Computed values

Crystal, Space group, Case, Theory, Remark, Result, expt.
zinc(II) oxide, F-43m, "(110)-oriented surface, thickness t = 9.7 Å", DFT (r2SCAN), -, ionization potential 6.1 eV, ZnO (P63mc): ionisation energy 8 eV (approximate)
YScTa2O8, P1, -, hybrid DFT (HSE06), -, theoretical energy band gap 5.1 eV, -
orthorhombic tridymite (silicon dioxide), C2221, -, MACE-MPA-0 (machine-learned potential), -, volume 16 Å^3/atom, volume 15.08 Å³/atom (diffraction)
MnNiP, Pnma, "(010) surface, 3.4 Å film", DFT (LDA), -, magnetic moment per atom 1.2 μB/atom, -
TaNbRu5Co, Immm, "Zr atom occupying a Nb lattice site, sublattice concentration 1/4", DFT (PBE), -, density of states within about 0.4 eV of the Fermi energy 1.152 states/eV per atom, -
Na3Cl2Br, P-6m2, "(11-20) surface, 6.0 Å film", PBEsol+D3, -, specific surface energy 0.5 J/m^2, -
yttrium orthoaluminate, R-3c, "(11-20)-oriented surface, thickness t = 10.5 Å", DFT (PBEsol), -, specific surface energy 1.4 J/m^2, -
Ta2Mo3, Fmmm, "(010)-oriented surface, thickness t = 6.9 Å", DFT (r2SCAN), -, density of states within about 0.2 eV of the Fermi energy 0.960 states/eV per atom, -
wurtzite cadmium(II) oxide, P63mc, "neutral missing O atom, Cd-rich environment, 36 atoms per supercell", DFT (PBEsol), -, formation energy 0.4 eV, -
ordered TiGe0.5Si1.5, C2221, "As atom occupying a Ge lattice site, sublattice concentration 1/4", DFT (PBE), doubtful: it includes the strain energy of another functional's geometry, substitution energy E_sub -0.3 eV, -
ZrTa3C4, Pm-3m, "neutral missing C atom (next to 4 Ta and 2 Zr), calculated in a cell of 32 atoms", DFT (PBEsol), -, average outward displacement of the defect's nearest neighbors 0.094 Å; maximum displacement of a host atom from its unrelaxed position 0.130 Å, -
ordered Sn0.2Si0.8, C2/m, "Ga atom occupying a Si lattice site (site 4 of 4), sublattice concentration 1/24", DFT (PBE), -, "lattice parameter a 6.957 Å; cell parameter along the b axis 4.019 Å; unit-cell edge length c 16.80 Å; ⟨d_NN⟩ (dopant site, 4-fold coordination) 2.503 Å; change in average atomic volume 0.171 %", -
tungsten disilicide, Fmmm, -, DFT (PBE), -, density of states within about 0.4 eV of the Fermi energy 0.136 states/eV per atom; direction-averaged ω_p 2.706 eV; orientation-averaged ρλ product 48.69 10⁻¹⁶ Ω m², "WSi2 (I4/mmm): plasma energy 1.8 eV (along c, optical)"
Ba2LaCu3O6, P4/mmm, "Rb atom occupying a Ba lattice site, sublattice concentration 1/4", DFT (PBEsol), -, substitution energy E_sub 3.5 eV, -
ordered Ta1.5Nb1.5Sn, Pmm2, -, PET-OMat-S (machine-learned potential), -, compression modulus 159 GPa, -
AlGa5As6, P31m, -, GFN1-xTB (tight binding), -, volume 24 Å^3/atom, -
BiSbS3, -, nanosheet, HSEsol, -, ionization potential 6.4 eV, -
ordered Hf0.5Zr0.5W2, F-43m, "Mo atom occupying a Hf lattice site, sublattice concentration 1/4", MACE-MPA-0 (machine-learned potential), -, substitution energy E_sub 1.8 eV, -
Cu2WP2Cl2, -, "Nb atom occupying a W lattice site in a sheet, sublattice concentration 1/4", DFT (PBEsol), -, net μ_spin per cell 1 μB; max. atomic spin moment m_s 0.145 μB, -
perovskite sodium magnesium fluoride, Pnma, "(001)-oriented surface, thickness t = 10.7 Å", DFT (r2SCAN), -, average distance from each atom to its closest neighbor 2.010 Å; vertical distance between the film's topmost and bottommost nuclei 9.755 Å; minimum nearest-neighbour distance 1.887 Å, -
ScInO3, R3c, -, DFT (PBE), -, static dielectric constant 18, -
InGaO3, Cm, "N substituting for O (next to 1 Ga and 3 In), 8.33% N", DFT (PBE), -, "lattice parameter a 13.04 Å; cell parameter along the b axis 3.288 Å; unit-cell edge length c 6.215 Å; ⟨d_NN⟩ (dopant site, 4-fold coordination) 2.138 Å; change in average atomic volume 1.962 %", -
Sc2InN3, I4/mmm, "(110)-oriented surface, thickness t = 4.5 Å", DFT (PBE), -, specific surface energy 1.0 J/m^2, -
Al6As3Sb2P, Cm, -, PBE+D4, doubtful, effective mass of electrons 0.34 mₑ, -
ZrTaC2, P4/mmm, "(110)-oriented surface, thickness t = 4.6 Å", DFT (PBEsol), -, average distance from each atom to its closest neighbor 2.194 Å; vertical distance between the film's topmost and bottommost nuclei 2.291 Å; minimum nearest-neighbour distance 2.115 Å, -
SrCrO2, P4/mmm, -, DFT (PBE), -, lattice parameter a 3.979 Å; unit-cell edge length c 3.471 Å, -
HfCoIrSi2, Cmme, -, WC, -, density of states within about 0.2 eV of the Fermi energy 0.473 states/eV per atom; spin polarization ratio near the Fermi energy 3.86 %; max. atomic spin moment m_s 0.118 μB, -
face-centered cubic copper, -, "(111)-oriented surface, thickness t = 4.2 Å", MEAM (force field), -, specific surface energy 1.2 J/m^2, Cu (Fm-3m): mean surface energy 1.72 J/m² (polycrystal)
fluorite-type SrCl2, Fm-3m, "(111) surface, 16.0 Å film", HSE06@PBE, -, E_vac − E_CBM 1.6 eV, -
BeZn2S2Se, Imm2, "(010)-oriented surface, thickness t = 11.1 Å", revPBE+D3(BJ), -, E_vac − E_CBM 2.9 eV, -
Sc2AlIn3N6, C2/m, "(010)-oriented surface, thickness t = 4.8 Å", DFT (PBE), -, work function Φ 3.3 eV, -
inverse spinel MgGa2O4, Imma, "neutral Ga-on-Mg antisite, 28-atom cell", DFT (PBEsol), -, average outward displacement of the defect's nearest neighbors -0.051 Å; maximum displacement of a host atom from its unrelaxed position 0.060 Å, -